Computed values

Formula	Space group	System	measured	Functional	Remark	Mean atomic volume [Å3/atom]
NaFeSn2O6	C2/c	spins alternating (001) planes	-	r²SCAN	-	13.8
anti-CdCl2-type Cs2O	R-3m	+2% biaxial strain in the (0001) plane	unstrained Cs2O (R-3m): volume 33.10 Å³/atom (diffraction)	WC	-	36.6
CuCa$_2$GaSe$_4$	I$\bar{4}$2m, tetragonal	-	-	PBE	-	28.8
fcc Pt	-	-	volume 15.08 Å³/atom (diffraction)	r²SCAN	-	15.3
cubic BaTiO$_3$	Pm$\bar{3}$m, cubic	-	volume 12.89 Å³/atom (diffraction)	PBE	-	13.1
Zn2SSe	P3m1	-1.5% uniaxial strain along [11-20]	-	Stillinger-Weber (force field)	-	21.3
CuGaSeTe	Cc	+2% biaxial strain in the (100) plane	-	PET-OMAD-S (machine-learned potential)	-	24.7
TaNbCN	P$\bar{6}$, hexagonal	under biaxial strain of -0.75% in the (11$\bar{2}$0) plane	-	MACE-MPA-0 (machine-learned potential)	-	11.7
MnPtPdNi	Pmmm, orthorhombic	-	-	PW91	-	14.0
Nb$_2$CN	P3m1, trigonal	uniaxially strained by +1.2% along [1$\bar{1}$00]	-	PBEsol	-	13.4
Zr$_3$TiS$_8$	Amm2, orthorhombic	-	-	PBE	-	20.2
AlTaO4	Pc	-	AlTaO4 (C2/m): volume 11.73 Å³/atom (diffraction)	r²SCAN	-	9.7
BiIn$_3$O$_6$	R3, rhombohedral	under biaxial strain of +1% in the (0001) plane	-	PBEsol	-	13.6
Pd2Ni3	C2/m	spins ferromagnetic	-	PBE	-	12.8
3R-MoSSe	-	-	-	r2SCAN+D3(BJ)	doubtful	19.1
Li$_4$GaBSb$_2$	R$\bar{3}$m, rhombohedral	under an applied pressure of 6 GPa	-	PBE	-	15.2
LuVIn	Fmm2, orthorhombic	under biaxial strain of -0.75% in the (010) plane	-	MACE-MPA-0 (machine-learned potential)	-	21.3
LaNdCuO$_4$	I4mm, tetragonal	uniaxially strained by -2.4% along [110]	-	MACE-MPA-0 (machine-learned potential)	-	14.1
MnTe	I$\bar{4}$m2, tetragonal	-	MnTe (P63/mmc): volume 25.20 Å³/atom (diffraction)	MACE-MPA-0 (machine-learned potential)	doubtful	33.1
Nb2MoRu9	P4/mmm	-1.5% biaxial strain in the (110) plane	-	PET-OMat-S (machine-learned potential)	-	14.4
ScMnSe3	C2/m	-	-	rev-vdW-DF2	-	23.2
Hf$_2$TiN$_3$	Immm, orthorhombic	under biaxial strain of -3% in the (010) plane	-	PET-MAD-S 1.6 (machine-learned potential)	-	10.5
InGaSb$_2$	P3m1, trigonal	-	-	PET-MAD-S 1.6 (machine-learned potential)	-	32.0
Mg$_4$GdZn$_2$Al$_6$	Immm, orthorhombic	-	-	PBE+U	-	19.8
Mn$_3$Pd$_3$AsP$_2$	P$\bar{6}$2m, hexagonal	-	-	PBE	-	15.0
GaAlO$_3$	R3m, rhombohedral	-	-	r2SCAN+D3(BJ)	-	10.4
Lu$_2$AgTl	Fm$\bar{3}$m, cubic	under an applied pressure of 3 GPa	-	PET-MAD-S 1.6 (machine-learned potential)	-	22.7
CdCl$_2$	R$\bar{3}$m, rhombohedral	under biaxial strain of +2% in the (0001) plane	unstrained CdCl2 (R-3m): volume 24.94 Å³/atom (diffraction)	PBE+D3	-	25.9
BiVSe$_4$	P$\bar{6}$m2, hexagonal	-	-	r2SCAN+rVV10	-	24.2
Li$_2$InGa	P6$_3$/mmc, hexagonal	under an applied pressure of 2 GPa	-	PBEsol	-	18.5
HgPbSSe	P3m1, trigonal	-	-	rev-vdW-DF2	-	32.8
Ba$_2$OS	R$\bar{3}$m, rhombohedral	under biaxial strain of -1% in the (0001) plane	-	PBEsol	-	25.3